{"formula": "hafnium zirconium titanium oxide (HfZrTi₂O₈)", "sg": "Pm, #6", "case": "+3% uniaxial strain along [010]", "xc": "WC", "calculated smallest direct gap [eV]": 2.864}
{"formula": "Ba2ZrNbO6", "sg": "P4/mmm", "xc": "PBE", "volume [Å³/atom]": 15}
{"formula": "ruthenium cobalt nickel silicide (RuCo₂NiSi₈)", "sg": "Cmmm, #65", "xc": "PET-OMat-S (machine-learned potential)", "remark": "without LO-TO splitting", "highest zone-center phonon [cm-1]": 348}
{"formula": "ilmenite-type zinc metatitanate", "sg": "R3̄, #148", "xc": "LDA", "remark": "doubtful: it includes the strain energy of another functional's geometry", "formation energy [eV/atom]": -2.7, "experiment": "formation enthalpy = -309.1 kcal/mol (298 K)"}
{"formula": "Ge5SiC2", "sg": "R3m", "case": "-2% biaxial strain in the (0001) plane", "xc": "PET-MAD-S 1.6 (machine-learned potential)", "energy relative to the unstrained cell [meV/atom]": 4.601, "mean in-plane stress, positive in tension [GPa]": -4.303}
{"formula": "antimony tritelluride (Sb₂Te₃)", "sg": "C2/c, #15", "xc": "r²SCAN+D3(BJ)", "density of states within about 0.2 eV of the Fermi level [states/eV per atom]": 0.299, "energy relative to the Pnma structure [meV/atom]": 105.0}
{"formula": "Sn₃SSe₅", "case": "2D sheet, +2% biaxial strain in its plane", "xc": "PBEsol", "hole mass (harmonic mean over directions) [m_e]": 0.394, "energy relative to the unstrained cell [meV/atom]": 8.131, "mean in-plane stress, positive in tension [N/m]": 1.496}
{"formula": "cubic diamond (carbon)", "xc": "r²SCAN0", "calculated smallest direct gap [eV]": 7.819, "experiment": "smallest direct gap = 7.3 eV (ultraviolet reflectance with Kramers-Kronig analysis)"}
{"formula": "MoW₃S₄Se₄", "sg": "Pm, #6", "case": "-1.5% uniaxial strain along [010]", "xc": "PBE+D3(BJ)", "hole mass (harmonic mean over directions) [m_e]": 0.818, "energy relative to the unstrained cell [meV/atom]": 2.962, "uniaxial stress, positive in tension [GPa]": -3.357}
{"formula": "Al₃P₂As", "sg": "Imm2, #44", "xc": "PBE", "calculated smallest direct gap [eV]": 1.605}
{"formula": "barium disulfide (BaS₂)", "sg": "I4/mmm, #139", "xc": "r2SCAN", "volume [Å³/atom]": 29, "experiment": "BaS2 (C2/c): volume = 29.04 Å³/atom (diffraction)"}
{"formula": "platinum nitride (Pt₃N)", "sg": "P6₃22, #182", "xc": "r2SCAN", "calculated band gap [eV]": 0.0}
{"formula": "tungsten rhenium sulfide (WReS₄)", "sg": "P6̄m2, #187", "xc": "rev-vdW-DF2", "magnetic moment [μB/atom]": 0.1}
{"formula": "hcp cobalt metal", "sg": "P6₃/mmc, #194", "case": "-3% biaxial strain in the (0001) plane", "xc": "MEAM (force field)", "lowest optical phonon at the zone centre (negative if imaginary) [cm⁻¹]": 151.9}
{"formula": "YInAl2O6", "sg": "R32", "xc": "PBE", "volume [Å³/atom]": 10}
{"formula": "wurtzite InAs", "sg": "P63mc", "case": "+1.2% biaxial strain in the (11-20) plane", "xc": "LDA", "lattice constant a [Å]": 4.287, "lattice constant c [Å]": 7.085, "density [g/cm³]": 5.648, "mean distance to the nearest neighbour [Å]": 2.620, "shortest distance from In to its first shell of neighbours [Å]": 2.620, "longest distance from In to its first shell of neighbours [Å]": 2.639, "experiment": "unstrained InAs (sphalerite, F-43m): density = 5.66 g/cm³; unstrained InAs (wurtzite, P63mc): a = 4.274 Å"}
{"formula": "Mn₂AuZn intermetallic", "sg": "P4/mmm, #123", "case": "+2.25% uniaxial strain along [110], other dimensions held", "xc": "SevenNet-0 (machine-learned potential)", "remark": "not the ground state", "energy relative to the unstrained cell [meV/atom]": 3.195, "uniaxial stress, positive in tension [GPa]": 2.828}
{"formula": "cubic antiperovskite PbSr₃O", "xc": "CHGNet 0.3.0 (machine-learned potential)", "bulk modulus [GPa]": 51}
{"formula": "Pd3Fe", "sg": "Fm-3m", "xc": "vdW-DF", "density of states within about 0.2 eV of the Fermi level [states/eV per atom]": 0.655, "mean Fermi velocity [10⁵ m/s]": 3.039, "spin polarisation near the Fermi level [%]": -55.19, "largest spin moment on one atom [μB]": 3.374, "experiment": "Pd3Fe (Cu3Au type, Pm-3m): ordered moment = 3.1 μB (for Fe, atomically ordered, neutron diffraction)"}
{"formula": "YSc2Al2N5", "sg": "R3m", "xc": "PET-MAD-S 1.6+D3(BJ) (machine-learned potential)", "remark": "without LO-TO splitting", "highest zone-center phonon [cm-1]": 735}
{"formula": "Mo₄SSe₇", "sg": "Pm, #6", "xc": "PBE+D3(BJ)", "calculated smallest direct gap [eV]": 1.052}
{"formula": "PtCu₅ intermetallic", "sg": "P3̄m1, #164", "xc": "revPBE", "density of states within about 0.2 eV of the Fermi level [states/eV per atom]": 0.329}
{"formula": "CdFeO2", "sg": "P4/mmm", "xc": "PET-OMat-S (machine-learned potential)", "bulk modulus [GPa]": 133}
{"formula": "PdFe₃ intermetallic", "sg": "R3̄m, #166", "xc": "WC", "calculated band gap [eV]": 0.0}